Crystal  Space group  Theory  Result  observed
Cs3Sc2NpS6  C2/m  r2SCAN+rVV10 shifted to the HSE06 gap  computed offset of the absorption onset above the band gap 0.08 eV; direct absorption onset at α = 10 μm⁻¹ 2.17 eV; coefficient of direct absorption for 589 nm light 8.4 per μm; theoretical maximum power conversion efficiency of a 0.5 μm thick solar cell from direct absorption 28.1 %  -
BaGa2SiS6  P1  HSE06 hybrid DFT  computed smallest direct band-gap energy Eg,dir 3.97 eV; computed energy gap including spin-orbit interaction 3.84 eV  BaGa2SiS6 (alloy, R3): band gap 3.75 eV
YMnGe  Pnma  r2SCAN meta-GGA  average Bader charge of Y 1.56 e; average Bader charge of Mn 0.19 e; average Bader charge of Ge -1.75 e  -
V2FePd8  C2/m, No. 12  r2SCAN meta-GGA  magnetic moment on the vanadium atom -1.68 μ_B; magnetic moment on the iron atom 3.51 μ_B  -
C16H20MnN2O18  P-1, No. 2  r2SCAN+U+rVV10  formation energy from the elements -0.70 eV/atom  -
Rh4Cu5  I4/mmm  r2SCAN meta-GGA  average volume per atom 12.6 A^3/atom  -
ZrTi2NiIr2Al3  Amm2, No. 38  r2SCAN meta-GGA  elastic constant C44 82.2 GPa; elastic constant C55 112 GPa; elastic constant C66 104 GPa  -
tin(IV) dichloride difluoride (SnCl2F2)  P-1, No. 2  r2SCAN+rVV10  electron effective mass along an axis tilted 15 degrees from [110] 0.50 m_e; conduction-band effective mass at 5° from the normal to the (001) plane 0.86 m_e; electron effective mass along an axis tilted 10 degrees from [1−10] 1.1 m_e  -
CeTcPH  P4/nmm, No. 129  r2SCAN meta-GGA  average Bader charge of Ce 1.61 e; average Bader charge of Tc 0.02 e; average Bader charge of P -0.95 e; average Bader charge of H -0.68 e  -
Li3Ge2Cl7  Cmc21, No. 36  r2SCAN meta-GGA  formation energy from the elements -1.44 eV/atom  -
C11H8Cl2N2O2  P-1, No. 2  r2SCAN+rVV10 shifted to the HSE06 gap  direct absorption onset at α = 1 μm⁻¹ 4.52 eV; computed offset of the absorption onset above the band gap 1.00 eV; direct absorption onset at α = 10 μm⁻¹ 4.62 eV; coefficient of direct absorption for 589 nm light 0.00 per μm; theoretical maximum power conversion efficiency of a 0.5 μm thick solar cell from direct absorption 0.1 %  -
RbLiBr2  Cmcm, No. 63  r2SCAN+rVV10  modulus of elasticity in shear 7.9 GPa; Young modulus 20.7 GPa; negative ratio of transverse to axial strain 0.31; density 3.42 g cm⁻³; bulk modulus under hydrostatic loading 18.3 GPa; universal anisotropy 2.3  -